Computed values

| Crystal | Space group | System | experiment | Functional | Remark | Result |
|---|---|---|---|---|---|---|
| HfZrV2S3Se5 | - | sheet | - | DFT (r2SCAN) | - | density of electronic states g(E) within roughly 0.4 eV on either side of the Fermi level 0.326 states/eV per atom; spin polarisation in the vicinity of the Fermi level 69.16 %; maximum local spin moment 1.302 Bohr magnetons |
| GaAlAsSb | R3m | Se at the As position, ε_biaxial = +2%, strain plane (0001) in the ordered-cell basis, doping level 1/7 | - | DFT-PBE | - | length of lattice vector a 4.307 Å; unit cell dimension c 20.68 Å; avg. dopant–NN distance (4 neighbors) 2.674 Å; relative variation of the volume per atom 0.503 % |
| Pd3P2S8 (palladium thiophosphate) | P-3m1 | As at the P position, 1 out of 4 | - | DFT-PBE | doubtful: it includes the strain energy of another functional's geometry | ΔE_sub 1.14 eV |
| MoSeTe | P-3m1 | sheet, 3 layers | - | PBE0@PBE | doubtful | IP 5.45 eV |
| BiSbSe2Te | R3m | - | BiSbSe2Te (alloy, R-3m): band gap = 0.26 eV (5 K, onset of infrared transmittance) | revPBE+D3(BJ) | - | computed largest energy gap near the Fermi level 0.446 eV; computed HOMO-LUMO energy gap ΔE_HL 0.446 eV |
| Ga2AlAsN2 | Pm | - | - | PET-OMat-S (machine-learned potential) | - | speed of sound (shear waves, polycrystal) 3.149 km/s; Θ_D (elastic) 417.2 K |
| LaTaO4 (lanthanum tantalate) | P2/c | (010) surface plane, 17.0 Å thin film | - | r2SCAN+rVV10 | - | IP 7.05 eV |
| WIrO4 | Cmmm | (100) surface plane, 13.1 Å thin film | - | PET-OMat-S (machine-learned potential) | - | surface energy σ 1.56 J/m² |
| kesterite CZTS | - | Nb at the Sn position, 1 out of 4 | - | DFT-PBE | - | ΔE_sub -0.65 eV |
| GaAlO3 | R3m | - | GaAlO3 (alloy, R-3c): band gap = 6.45 eV (film, XPS energy-loss onset) | PBE0@PBE | - | computed VBM–CBM gap 4.33 eV |
| VPBr | P63mc | sheet, 4-layer stack | - | r2SCAN+rVV10 | - | density of electronic states g(E) within roughly 0.2 eV on either side of the Fermi level 0.529 states/eV per atom; spin polarisation in the vicinity of the Fermi level -43.31 %; maximum local spin moment 0.730 Bohr magnetons |
| TlGaSeTe | R3m | sheet, 2-layer stack | - | MACE-MPA-0+D3(BJ) (machine-learned potential) | - | cleavage energy 0.45 J/m² |
| ordered Hf0.5Ti0.5O2 | - | (100) film, thickness ≈ 12 Å, indices referred to the ordered cell, Te substituted for the outermost O | - | DFT-PBE | - | electron affinity (EA) 4.60 eV |
| ZnZrO3 | R3c | (11-20) surface, 5.3 Å film | - | revPBE | - | IP 6.17 eV |
| Ga6PAs3Sb2 | Pmm2 | neutral missing Ga atom (site 3 of 6), 24-atom supercell, referenced to the pure elements | - | SevenNet-l3i5+D3(BJ) (machine-learned potential) | - | formation enthalpy 2.47 eV |
| In3P2As | P3m1 | (11-20) surface plane, 6.3 Å thin film | - | DFT (r2SCAN) | - | surface energy σ 0.70 J/m² |